DFT results

compound, case, observed, functional, result
bcc tantalum metal, +1% biaxial strain parallel to (001), "unstrained Ta (Im-3m): plasma energy 6.2 eV, plasma energy 7.2 eV (295 K, Drude fit)", PBE, "DOS near EF (about ±0.2 eV) 1.369 states/eV per atom; mean Fermi velocity ⟨vF⟩ 5.785 10⁵ m/s; intraband plasma frequency ωp (isotropic average) 8.613 eV; ħω_p,ab 8.523 eV; c-axis Drude plasma frequency 8.790 eV; orientation-averaged ρλ product 4.343 10⁻¹⁶ Ω m²"
rock-salt lanthanum phosphide, P = 4 GPa, -, LDA, DOS near EF (about ±0.2 eV) 0.148 states/eV per atom